{"formula": "Ta12Sn3Au", "sg": "Fm-3, No. 202", "xc": "SG4", "V/N [Å³ per atom]": 18.1}
{"formula": "η-AuSn4", "sg": "Ccce", "xc": "PET-OMAD-S (machine-learned potential)", "V/N [Å³ per atom]": 24.8, "measured": "AuSn4 (Aea2): volume = 24.84 Å³/atom (diffraction)"}
{"formula": "β-copper(II) pyrovanadate", "sg": "C2/c, No. 15", "xc": "PBEsol", "remark": "not the ground state", "V/N [Å³ per atom]": 13.3, "measured": "volume = 13.30 Å³/atom (diffraction)"}
{"formula": "Sc3Fe2Cu", "sg": "P4/mmm, No. 123", "xc": "r2SCAN", "V/N [Å³ per atom]": 15.7}
{"formula": "Au6AgSn8", "sg": "R-3, No. 148", "xc": "PBEsol", "V/N [Å³ per atom]": 23.4}
{"formula": "HfPo", "sg": "P63/mmc", "xc": "PBEsol", "V/N [Å³ per atom]": 24.6, "measured": "volume = 23.95 Å³/atom (diffraction)"}
{"formula": "HfZr5Ga2O2", "sg": "Amm2, No. 38", "xc": "PBEsol", "V/N [Å³ per atom]": 16.4}
{"formula": "lithium metazirconate", "sg": "Cmmm, No. 65", "xc": "r2SCAN", "V/N [Å³ per atom]": 10.7}